Calculated properties

MnTlNa2I6 (R3)
functional: HSE06
computed least direct gap: 0.64 eV

Ruddlesden–Popper Ti3Gd2Na2O10
functional: HSE06
computed least direct gap: 3.67 eV

C6H6BrNO2 (P2_1/c)
functional: r²SCAN+rVV10
computed least direct gap: 2.50 eV

Rb2Cd(SeO3)2 (R-3m)
functional: GW (G0W0@r²SCAN)
computed least direct gap: 6.75 eV
quasiparticle weight at valence top: 0.79
quasiparticle weight at conduction bottom: 0.85
computed band gap with spin-orbit coupling: 6.50 eV
computed least direct gap with spin-orbit coupling: 6.75 eV
experimental value: band gap = 4.75 eV (powder, UV-vis diffuse reflectance)

OsCrBaO6 (P312)
functional: HSE06
computed least direct gap: 1.31 eV

InLi2AsS4 (Imma)
functional: HSE06
computed least direct gap: 2.59 eV
computed band gap with spin-orbit coupling: 1.86 eV

Ca2UMoO6 (R3)
functional: HSE06
computed least direct gap: 2.66 eV

C9H11N3O2 (P-1)
functional: r²SCAN+rVV10
computed least direct gap: 3.64 eV

C13H14MnNO3 (C2)
functional: r²SCAN+rVV10
computed least direct gap: 3.60 eV

Sr2LiKCl6 (R3)
functional: r²SCAN+rVV10
computed least direct gap: 6.02 eV

C7H7BrO (P21)
functional: HSE06
computed least direct gap: 4.89 eV
computed band gap with spin-orbit coupling: 4.52 eV

ordered CsBr0.25Cl0.75 (Cmmm)
functional: HSE06
computed least direct gap: 5.88 eV
computed band gap with spin-orbit coupling: 5.74 eV
computed least direct gap with spin-orbit coupling: 5.74 eV

NpCa2LiO6 (R3)
functional: HSE06
computed least direct gap: 3.13 eV
computed band gap with spin-orbit coupling: 2.82 eV
computed least direct gap with spin-orbit coupling: 2.84 eV

PuCa2RbCl8 (P2/m)
functional: HSE06
computed least direct gap: 3.64 eV

AlYSe3 (Cmc2_1)
functional: HSE06
computed least direct gap: 2.74 eV
computed band gap with spin-orbit coupling: 2.55 eV
computed least direct gap with spin-orbit coupling: 2.60 eV

NpSrK2S4 (P2/m)
functional: HSE06
computed least direct gap: 2.65 eV

Cs2TlZrOF5 (I4mm)
functional: r2SCAN
computed least direct gap: 4.75 eV
computed band gap with spin-orbit coupling: 4.33 eV

picromerite (K2Mg(SO4)2·6H2O)
functional: HSE06
computed least direct gap: 7.13 eV
computed band gap with spin-orbit coupling: 7.13 eV

C2H6P2S6 (P21/c)
functional: r²SCAN+rVV10
computed least direct gap: 2.32 eV

AuKS5 (Ibam)
functional: HSE06
computed least direct gap: 2.72 eV
computed band gap with spin-orbit coupling: 2.56 eV
computed least direct gap with spin-orbit coupling: 2.66 eV

Mo2BiKO8 (P-3m1)
functional: HSE06
computed least direct gap: 4.64 eV
computed band gap with spin-orbit coupling: 4.02 eV
computed least direct gap with spin-orbit coupling: 4.02 eV

C8H7BrO4 (P2_1/c)
functional: HSE06
computed least direct gap: 2.95 eV
computed band gap with spin-orbit coupling: 2.94 eV

HoI2Br (C2/m)
functional: HSE06
remark: 4f levels left out
computed least direct gap: 3.76 eV
computed band gap with spin-orbit coupling: 3.56 eV
computed least direct gap with spin-orbit coupling: 3.62 eV

CdCeNa2O4 (P2/m)
functional: HSE06
computed least direct gap: 3.88 eV
computed band gap with spin-orbit coupling: 3.81 eV